Computed values

WSSe in R3m, #160, sheet, N = 2 layers by HSE06@PBE => calculated VBM–CBM gap 1.56 eV [experiment: WSSe (R3m): optical gap = 1.77 eV (film, 1 layer, 295 K, micro-photoluminescence peak)]
(110)-oriented Fe2CoNi surface in Pmmm, #47, 6.2 Å slab by DFT (PBEsol) => calculated VBM–CBM gap 0.00 eV
SrGaAl, (11-20) film, ca. 11 Å thick, outermost aluminum exchanged for cadmium by DFT (PBE) => calculated VBM–CBM gap 0.00 eV
Ga4TeSeS2 in Cm, sheet, 2 layers by DFT-LDA => calculated VBM–CBM gap 0.92 eV
(111)-oriented Mo surface, 4.5 Å slab by DFT (r2SCAN) => calculated VBM–CBM gap 0.00 eV [experiment: bulk Mo (Im-3m): band gap = 0 eV (a metal, no gap)]
Al3PN2 in Cmc21, #36 by DFT-LDA => calculated VBM–CBM gap 2.43 eV
wurtzite AlN in P63mc, (10-10) surface, 10.8 Å film by PBE0@PBE => calculated VBM–CBM gap 4.57 eV [experiment: bulk AlN (wurtzite, P63mc): band gap = 6.2 eV (300 K, direct)]
beta-Ge3N4 by HSE06@PBE => calculated VBM–CBM gap 3.27 eV
3R-WS2 in R3m, sheet, 3 layers by PBE0@PBE => calculated VBM–CBM gap 2.30 eV [experiment: WS2 (R3m): optical gap = 2.0 eV (nanostructure, 1 layer, 295 K, photoluminescence)]
ferroelectric LiNbO3 in R3c by HSE06@PBE => calculated VBM–CBM gap 5.46 eV [experiment: optical gap = 3.8 eV (single crystal, onset of fundamental absorption, approximate)]
(010)-oriented CaMgF4 surface in Cmmm, #65, 3.6 Å slab by PBE+D3 => calculated VBM–CBM gap 3.68 eV
half-Heusler ScAuSn in F-43m, (110) surface, 4.5 Å film by hybrid DFT (HSE06) (remark: doubtful: the step to a band edge, which was taken from another method's bands, may not hold here) => calculated VBM–CBM gap 0.72 eV
(110)-oriented NaCl-type LiH surface, 18.3 Å slab by DFT (PBE) => calculated VBM–CBM gap 2.95 eV
hexagonal Pd2Si by LDA (VWN) => calculated VBM–CBM gap 0.00 eV [experiment: band gap = 0 eV (a metal, no gap)]
Al4TeSSe2 in P3m1, #156 by hybrid DFT (HSE06) => calculated VBM–CBM gap 1.19 eV
Mn3Sn, (0001) film, ca. 8 Å thick, outermost manganese exchanged for iron by DFT (PBEsol) => calculated VBM–CBM gap 0.00 eV
(11-20)-oriented NiFe surface in R-3m, #166, 4.9 Å slab by DFT (PBE) => calculated VBM–CBM gap 0.00 eV
Sc2Ga3AlN6 in Cm by DFT (PBEsol) => calculated VBM–CBM gap 2.38 eV
CdHg3Te4 in P-43m, #215 by hybrid DFT (HSE06) => calculated VBM–CBM gap 0.20 eV
AgAlTe2 in I-42d, #122 by DFT-LDA => calculated VBM–CBM gap 1.10 eV [experiment: band gap = 2.3 eV]
Ge3Bi3SbAs2Se12, sheet by hybrid DFT (HSE06) => calculated VBM–CBM gap 0.44 eV
Nb2O5 in P2/m, #10 by DFT-LDA => calculated VBM–CBM gap 1.36 eV [experiment: band gap = 3.1 eV (monoclinic, powder, diffuse reflectance spectroscopy)]
CsRbSnCl6 in F-43m, #216 by DFT (PBE) => calculated VBM–CBM gap 2.61 eV
Li4TaBiNbVO12 in R3, #146 by WC => calculated VBM–CBM gap 1.61 eV